{"formula": "Ir-Cu compound IrCu2", "sg": "P-62m", "xc": "GGA-PBEsol", "elastic tensor component C33 [GPa]": 432.4, "elastic tensor component C44 [GPa]": 12.02, "Poisson's ratio (Hill)": 0.426}
{"formula": "InAlP2", "sg": "P3m1", "case": "at 4 GPa", "xc": "r²SCAN", "change in cell volume [%]": -4.524}
{"formula": "W-Rh compound WRh4", "sg": "I4/m", "xc": "PET-OMat-S (machine-learned potential)", "minimum optical phonon frequency ω_min at the Γ point (imaginary modes negative) [1/cm]": 125.7}
{"formula": "Ti-Ag-Al compound TiAgAl", "sg": "P63/mmc", "case": "on the lattice of TiPdAl", "xc": "HSE", "calculated band gap Eg [eV]": 0.00}
{"formula": "ordered Sn0.25Si0.75", "sg": "Cmcm", "xc": "GGA-PBEsol", "electron-phonon resistivity at 300 K [uOhm cm]": 85.4}
{"formula": "Ga7P2As4Sb", "sg": "R3m", "xc": "vdW-DF-cx", "remark": "doubtful: it includes the strain energy of another functional's geometry", "formation energy per atom [eV/atom]": -0.28}
{"formula": "MgPbCdCuTe4", "sg": "P2/m", "xc": "LAK", "remark": "doubtful: it includes the strain energy of another functional's geometry", "formation energy per atom [eV/atom]": -0.30}
{"formula": "indium selenide In2Se", "sg": "P-3m1", "xc": "optB86b-vdW", "mean density of states in a window of roughly ±0.2 eV centred on EF [states/eV per atom]": 0.298, "mean Fermi velocity ⟨vF⟩ [10⁵ m/s]": 8.272}
{"formula": "silver indium selenide AgInSe2", "sg": "R-3m", "case": "+0.75% uniaxial strain along [1-100]", "measured": "unstrained AgInSe2 (I-42d): volume = 27.27 Å³/atom (diffraction)", "xc": "PET-OMAD-S (machine-learned potential)", "cell volume per atom [Å3/atom]": 21.7}
{"formula": "Al-In compound Al2In", "sg": "C2/m", "xc": "GGA-PBEsol", "formation energy per atom [eV/atom]": 0.14}
{"formula": "HfSiGe2O8", "sg": "P2/m", "xc": "HLE16", "calculated minimum direct band gap [eV]": 2.181}
{"formula": "Gd6TeO12", "sg": "R-3", "xc": "SOGGA11", "formation energy per atom [eV/atom]": -2.69}